Formula; Space group; Case; observed; Theory; Remark; Result
Ge3Si5; Amm2; +4.5% biaxial strain in the (001) plane; -; DFT-LDA; -; calculated VBM–CBM gap 0.00 eV
HfZr3O8; R-3m; -; -; DFT (PBE); -; formation energy -3.41 eV per atom
W3MoSe6Te2; Pm; -1.6% biaxial strain in the (001) plane; -; DFT (PBE); doubtful; hole eff. mass (directional harmonic avg.) 1.111 m_0
ZrGeSiO6; P2; -; -; DFT (PBEsol); -; calculated minimum vertical band gap 4.691 eV
MnCo7; Cmm2; -; -; DFT (PBE); -; "density of states within about 0.2 eV of the Fermi energy 1.164 states/eV per atom; spin polarisation near the Fermi level -30.21 %; largest single-site spin moment (m_max) 2.703 μ_B"
Ba2ZrPbO6; P4/mmm; -; -; PW91; -; average electron effective mass 0.19 m_0
zirconium disulfide; Fm-3m; -; -; r2SCAN meta-GGA; -; "elastic constant C11 239.5 GPa; elastic constant C12 47.88 GPa; elastic constant C44 -0.95 GPa"
IrCuAl6; P-6m2; at 5 GPa; -; revTPSS; -; volume per atom 14.7 Å³ per atom
GaAlP2; P3m1; -1.6% uniaxial strain along [0001]; -; r2SCAN meta-GGA; without LO-TO splitting; highest phonon wavenumber at q = 0 (without LO–TO splitting) 446 cm⁻¹
WSSe; P-3m1; -; -; PBE+D3(BJ); -; "lattice constant a 3.214 angstrom; lattice constant c 24.90 angstrom; crystal density 8.792 g/cm3; average nearest-neighbor distance 2.452 angstrom; minimum first-shell coordination distance d_min of Se 2.529 angstrom; distance from selenium to the furthest atom in its first coordination sphere 2.529 angstrom"
Ca3Mg3N4; P2/m; -; -; DFT (PBEsol); -; average electron effective mass 0.13 m_0
potassium lutetium sulfide; R-3m; +1.5% biaxial strain in the (10-10) plane; unstrained KLuS2 (R-3m): highest zone-centre phonon = 287 cm⁻¹ (single crystal, 300 K, Raman); r2SCAN meta-GGA; without LO-TO splitting; highest phonon wavenumber at q = 0 (without LO–TO splitting) 282 cm⁻¹
27R-silicon carbide; -; +1% uniaxial strain along [1-100]; -; DFT (PBEsol); -; mean transverse strain ε_trans -0.147 %
TaNbO4; P2_1/c; -1% biaxial strain in the (010) plane; -; r2SCAN meta-GGA; -; "density of states within about 0.4 eV of the Fermi energy 0.374 states/eV per atom; total energy per atom referenced to zero strain 2.006 meV per atom; direction-averaged in-plane stress σ_ip (positive for tension) -2.820 GPa"
HgPBr; Cm; +1.5% biaxial strain in the (001) plane, other dimensions held; -; PBE+D3(BJ); -; "average nearest-neighbor distance 2.398 angstrom; minimum first-shell coordination distance d_min of Hg 2.583 angstrom; distance from mercury to the furthest atom in its first coordination sphere 2.588 angstrom"
baddeleyite-type NbNO; -; -; NbNO (P21/c): band gap = 2.1 eV (film); HSE06@PBE; -; calculated minimum vertical band gap 3.158 eV